First-principles data

| Formula | Symmetry | System | Method | Volume [Å³/atom] | measured |
|---|---|---|---|---|---|
| hafnia | P42/nmc | -3.6% (001) biaxial strain | DFT (LDA) | 10.0 | unstrained HfO2 (P21/c): volume = 11.53 Å³/atom (diffraction) |
| alpha-bismuth trifluoride | - | initial space group P-43m | DFT-PBEsol | 11.5 | volume = 12.09 Å³/atom (295 K, diffraction) |
| LaYGa2O6 | R32 | pressurized to 15 GPa | MACE-MPA-0 (machine-learned potential) | 11.0 | - |
| HfZrSnGeO8 | Pm | ε_[001] = -0.5%, uniaxial | PET-OMat-S (machine-learned potential) | 12.0 | - |
| tantala | I4/mmm | - | optB88-vdW | 19.2 | Ta2O5 (Pmmm): volume = 12.73 Å³/atom (diffraction) |
| Hg2O | Pn-3m | - | DFT (r2SCAN) | 23.3 | - |
| ordered MgSe0.8Te0.2 | I-4m2 | - | DFT-PBEsol | 27.5 | - |
| YSc4N5 | C2/m | +1% (001) biaxial strain | DFT (r2SCAN) | 12.3 | - |